InAl₂N₃ [I4̄m2, tetragonal] | PBEsol+D3(BJ) | volume per atom 11.9 Å³/atom
Co₂FeSn [Fm3̄m, cubic], at the lattice parameters of Os₂FeSn | PBEsol | net spin moment 1.49 μ_B/atom [expt.: Co2FeSn (Fm-3m): saturation moment per atom = 1.295 μB (film, 5 K, magnetometry)]